DFT results

r2SCAN+rVV10 with HSE06 band edges run on 1T-HfSe2 (P-3m1), interstitial Hf (remark: further charges may be stable) finished: number of singly occupied orbitals in the +4 charge state = 0.00, number of singly occupied orbitals in the +3 charge state = 1, number of singly occupied orbitals in the +2 charge state = 0.00
r2SCAN with HSE06 band edges run on YSc3Se6 (P21/m), Se vacancy, site 2e at 0.45 0.25 0.11 (remark: further charges may be stable) finished: (2+/+) level relative to the valence band maximum = 1.06 eV, (2+/+) level's depth below the conduction band minimum = 0.11 eV, (+/0) level relative to the valence band maximum = 1.14 eV, (+/0) level's depth below the conduction band minimum = 0.03 eV
r2SCAN+rVV10 run on ordered Hg0.25Cd0.75Te (#215), neutral vacancy on the Hg sublattice, Hg-rich finished: formation enthalpy = 1.9 eV
DFT (r2SCAN) run on (120) VTa9O25 surface (#82), terminated by O over O, O and O finished: work function = 6.3 eV
r2SCAN+rVV10 run on gallium(II) telluride (#12) finished: calculated Eg (monolayer) = 1.83 eV, calculated single-layer band gap including spin-orbit interaction = 1.75 eV
r2SCAN with HSE06 band edges run on orthorhombic TiLa2O5, antisite Ti on the La sublattice, site 4c at 0.1 0.25 0.22 finished: PL FWHM (300 K, hole capture, initial charge 0) = 0.69 eV
DFT (r2SCAN) run on In4Sn3O12 (P1) finished: calculated bandgap = 1.8 eV; vs experiment: In4Sn3O12 (alloy, R-3): optical gap = 3.8 eV (film, UV absorption edge)
r2SCAN+rVV10 with HSE06 band edges run on wurtzite indium(III) antimonide, substitutional Sn on the In site, in the growth that favours it most finished: E_f(q = +1, EF = E_VBM) = -0.01 eV, E_f(q = 0, EF = E_VBM) = 0.36 eV